Simulation summary

With PBEsol, we obtain for Sn substituting for Al in Mg$_{2}$AlIn (No. 10) (1/8 substitution) a DOS within ~0.4 eV of E$_{F}$ of 0.414 states/eV per atom.
With LDA, we obtain for the (001) surface of IrO2 (P42/mnm) (8.0 Å film) a work function Φ of 4.83 eV.
With HSE06@PBE, we obtain for a sheet of In5GaTe4Se2 an electron affinity χ of 3.62 eV.
Calculations on VNbN$_{2}$ (No. 156) with PET-OMAD-S (machine-learned potential) yield a V/N of 11.6 Å³ per atom.
Calculations on the (110) facet of YInN$_{2}$ (No. 123) (film 4.8 angstroms in thickness) with PBE yield a work function Φ of 3.55 eV.
With CHGNet 0.3.0 (machine-learned potential), we obtain for BaSrTi$_{2}$O$_{6}$ (BST50) (No. 107) a V/N of 12.9 Å³ per atom.
Calculations on face-centered cubic copper with PBEsol yield a V/N of 11.4 Å³ per atom. Experimentally, it has a volume of 11.81 Å³/atom (diffraction).
Calculations on Cd2SiO4 (Pbam) with LDA yield a formation enthalpy of -1.98 eV per atom.
Calculations on AlGa3P4 (P-43m) with PBEsol+D3(BJ) yield a computed VBM–CBM gap of 1.49 eV.
Calculations on I substituting for Se in wurtzite zinc selenide (No. 186) (+2% biaxial strain in the (0001) plane, 1/18 doping) with PBEsol yield a lattice parameter a of 4.059 Å, a c lattice constant of 6.510 Å, a mean distance between the dopant and its 4 nearest neighbours of 2.784 Å and a relative change in volume per atom of 0.787 %.
Calculations on the (100) facet of ZrTiO$_{4}$ (zirconium titanate) (No. 31) (film 7.8 angstroms in thickness) with r2SCAN yield an electron affinity χ of 3.33 eV.
With LDA, we obtain for the (11$\bar{2}$0) facet of Ge$_{3}$Si (No. 160) (H-terminated 7.9 Å slab) a nucleus-to-nucleus film thickness excluding hydrogen atoms of 5.914 Å and a d$_{min}$ (non-H atoms only) of 2.372 Å.
With r2SCAN, we obtain for RuNiAl$_{3}$ (No. 107) a V/N of 13.0 Å³ per atom.
With PBEsol, we obtain for the (0001) facet of hcp zinc (film 16.8 angstroms in thickness) a work function Φ of 4.34 eV. Experimentally, it has a work function of 4.26 eV ((0001) face, photoelectric).
With PBEsol, we obtain for the (010) facet of VMnAlB$_{2}$ (No. 38) (film 5.8 angstroms in thickness) (remark: doubtful) a ⟨d$_{NN}$⟩ of 1.995 Å, a film thickness t from the outermost nuclear positions of 4.508 Å and a shortest interatomic contact of 1.711 Å.
With PBE, we obtain for CsRbPtI$_{6}$ (No. 216) a conduction-band effective mass of 0.44 m₀.
With optB88-vdW, we obtain for In substituting for Ge (next to 1 Co, 6 Ge and 3 Ru) in RuCoNiGe6 (P3m1) (1 in 24) (remark: doubtful: it includes the strain energy of another functional's geometry) a substitution energy E$_{sub}$ of -0.10 eV.
With MACE-MPA-0 (machine-learned potential), we obtain for the (0001) facet of dhcp aluminum (No. 194) (film 7.0 angstroms in thickness) a surface formation energy of 0.74 J/m^2. Experiment gives Al (Fm-3m) a mean surface energy of 0.98 J/m².
Calculations on the (11$\bar{2}$0) facet of MgZnSe$_{2}$ (No. 156) (film 10.2 angstroms in thickness) with PBEsol yield an electron affinity χ of 3.70 eV.
Calculations on a neutral missing Ti atom (next to 3 Ge and 7 Si) in Ti$_{2}$GeSi$_{3}$ (No. 5) (36-atom supercell, elemental reference states) with PET-OMAD-S (machine-learned potential) yield a formation energy E$_{f}$ of 3.77 eV.
With HSE06@PBE, we obtain for high quartz (silica) a computed VBM–CBM gap of 7.38 eV. In the lab, SiO2 (phase not stated) shows a band gap of 9.0 eV (300 K).
Calculations on Ga substituting for Si in WTiSi$_{2}$ (No. 187) (25% Ga-doped) with r2SCAN yield a DOS within ~0.4 eV of E$_{F}$ of 0.525 states/eV per atom.
Calculations on Pb$_{3}$SnO$_{4}$ (No. 6) with vdW-DF-C09 (remark: doubtful: it includes the strain energy of another functional's geometry) yield a formation enthalpy of -1.28 eV per atom.
With r2SCAN, we obtain for a neutral Sn interstitial in NbSn2S4Se2 (P3m1) (36-atom cell, from the pure elements) (remark: doubtful: it includes the strain energy of another functional's geometry) a formation energy E$_{f}$ of 1.96 eV.
With PBEsol, we obtain for rock-salt magnesium selenide a lattice parameter a of 5.448 Å, a mass density of 4.243 g/cc, a ⟨d$_{NN}$⟩ of 2.724 Å and a mean separation ⟨d⟩ between magnesium and its 6 closest neighbors of 2.724 Å. Experimentally, it has a = 5.45 Å (rock-salt, 298 K) and a density of 4.21 g/cm³ (rock salt).
With PBEsol, we obtain for the (100) facet of MgZnO$_{2}$ (No. 31) (film 9.8 angstroms in thickness) a ⟨d$_{NN}$⟩ of 1.928 Å, a film thickness t from the outermost nuclear positions of 8.201 Å and a shortest interatomic contact of 1.869 Å.
Calculations on W$_{3}$MoS$_{8}$ (No. 187) with r²SCAN+D3(BJ) yield a lattice parameter a of 3.168 Å and a c lattice constant of 24.79 Å.
Calculations on a neutral Al interstitial in GaAl3N4 (P3m1) (32-atom cell, from the pure elements) with PBEsol yield a formation energy E$_{f}$ of 7.39 eV.
With WC, we obtain for MnAsO3 (R3m) a net spin moment of 0.80 μB/atom.
With r2SCAN, we obtain for AuTeI (P21/c) a lattice parameter a of 7.662 Å, a lattice parameter b of 7.834 Å, a c lattice constant of 7.294 Å, a mass density of 7.120 g/cc, a ⟨d$_{NN}$⟩ of 2.668 Å and a cell angle beta (conventional cell) of 105.8 deg. When it is measured, a = 7.313, b = 7.624, c = 7.255 Å (crystal structure determination, on the paper's own axes).
With PBE, we obtain for Sc$_{5}$InN$_{6}$ (No. 12) a lattice parameter a of 10.62 Å, a lattice parameter b of 3.216 Å, a c lattice constant of 9.088 Å, a mass density of 5.013 g/cc, a ⟨d$_{NN}$⟩ of 2.233 Å and a cell angle beta (conventional cell) of 115.3 deg.
With PBE, we obtain for Sc$_{2}$Sb$_{2}$Se$_{3}$Te$_{3}$ (No. 6) a directional harmonic mean hole mass ⟨1/m$_{h}$*⟩⁻¹ of 0.685 m₀.